Simulation summary

We ran PBE on ordered Hg<sub>3</sub>P<sub>0.5</sub>As<sub>0.5</sub> [P-6m2] (constrained to the Ag<sub>6</sub>PAs lattice) and found that its calculated bandgap energy is 0.00 eV.
When AgHgSbS3 [Cc] is calculated with PET-OMAD-S (machine-learned potential), the formation enthalpy is -0.19 eV/atom.
We ran MACE-MPA-0 (machine-learned potential) on NaCl-type lithium hydride (-1.5% strain applied along the [110] axis) (remark: without LO-TO splitting) and found that its highest-frequency Γ mode without LO–TO splitting is 699 cm^-1. As measured, unstrained LiH (Fm-3m) has a highest zone-centre phonon of 590.4 cm⁻¹ (zone-centre TO phonon).
We ran LDA on a sheet of GeBiInTe<sub>4</sub> (remark: doubtful) and found that its CBM depth below vacuum is 5.11 eV.
When a sheet of ordered GaTe<sub>0.25</sub>Se<sub>0.625</sub>S<sub>0.125</sub> is calculated with LAK, the calculated bandgap energy is 2.27 eV.
When CuFe [P-6m2] (on the lattice of NiFe) is calculated with PBEsol, the density of states within about 0.2 eV of the Fermi energy is 0.824 states/eV per atom, the average band velocity magnitude at E<sub>F</sub> is 3.607 10⁵ m/s, the spin polarization near the Fermi level is -34.07 % and the largest on-site spin moment is 2.189 Bohr magnetons. Experiment gives unstrained Fe0.5Cu0.5 (alloy, Fm-3m) an ordered moment of 2.35 μB (for Fe, low-temperature saturation magnetization).
When V<sub>2</sub>TaAsS<sub>6</sub> [Cm] is calculated with HSE06 (remark: doubtful: the step to a band edge, which was taken from another method's bands, may not hold here), the calculated direct band gap is 0.549 eV.
When HfGeTi<sub>2</sub>O<sub>8</sub> [Pmm2] is calculated with rVV10, the electron effective mass is 0.53 m0.
When ordered HgSe<sub>0.5</sub>Te<sub>0.5</sub> [R3m] is calculated with CHGNet 0.3.0 (machine-learned potential), the lowest Γ-point phonon frequency excluding acoustic modes (imaginary reported as negative) is 10.85 cm^-1.
When tin ditelluride [P-3m1] is calculated with vdW-DF-cx, the lowest Γ-point phonon frequency excluding acoustic modes (imaginary reported as negative) is 108.3 cm^-1.
When β-Fe<sub>2</sub>PO<sub>5</sub> [I4<sub>1</sub>/amd] (pressure: 10 GPa) is calculated with LDA, the calculated bandgap energy is 0.00 eV.
We ran PBE+D4 on 3C-silicon carbide and found that its total energy with respect to the Cm structure is -881.0 meV/atom.
We ran HSE06@PBE on a sheet of Bi2In2Se3TeS2 and found that its calculated direct band gap is 2.041 eV.
We ran PBE+U on titanium orthosilicate [F-43m] and found that its lowest Γ-point phonon frequency excluding acoustic modes (imaginary reported as negative) is -43.12 cm^-1.
When δ-AuSn ((11-20)-plane biaxial strain: -4.5%) is calculated with PBE, the calculated bandgap energy is 0.00 eV. In experiments on unstrained AuSn (B8_1, P63/mmc), the band gap is 0 eV (a metal, no gap).
We ran mBJ on ordered Ga<sub>0.5</sub>Al<sub>0.5</sub>As<sub>0.5</sub>Sb<sub>0.5</sub> [P3m1] and found that its calculated bandgap energy is 0.18 eV.